Formula  Space group  Case  Functional  Remark  Result  lab value
C2InSc4Sn  P-6m2, #187  -  DFT (PBEsol)  -  density of states within about 0.2 eV of the Fermi level 0.483 states/eV per atom; shear modulus (Hill average) 61.05 GPa; Young's modulus (Hill average) 150.9 GPa; elastic constant C11 190.3 GPa; elastic constant C12 63.49 GPa; elastic constant C13 41.62 GPa  -
Cd3STe2  Imm2, #44  -2% biaxial strain in the (001) plane  DD-RSH-CAM  -  computed smallest direct gap 1.415 eV  -
AlLaNi  C2/m, #12  +1.12% shear strain between [010] and [100]  HSE06 hybrid DFT  -  density of states within about 0.2 eV of the Fermi level 0.377 states/eV per atom; energy relative to the unstrained cell 0.433 meV/atom; shear stress 0.593 GPa  -
AsIn6P4Sb  P3m1, #156  -3% biaxial strain in the (0001) plane  r²SCANh  -  computed band gap 0.28 eV  -
SrAg6Si2  P4/mmm  on the lattice of CaAg6Si2  DFT (PBEsol)  doubtful  transverse speed of sound in a polycrystal 2.305 km/s; elastic Debye temperature 294.8 K  -
Cu4ZrS4  I-42m  -  SevenNet-0 (machine-learned potential)  -  lowest optical phonon at the zone centre (negative if imaginary) 54.76 cm⁻¹  -
Li3TaO4  Pmn21  at 7.5 GPa  DD-r²SCANH  -  computed smallest direct gap 7.001 eV  Li3TaO4 (alloy, Fm-3m) at ambient pressure: smallest direct gap 4.95 eV (diffuse reflectance)
GaSSbZn  R3m, #160  -  HSE06 hybrid DFT  -  computed smallest direct gap 0.632 eV  -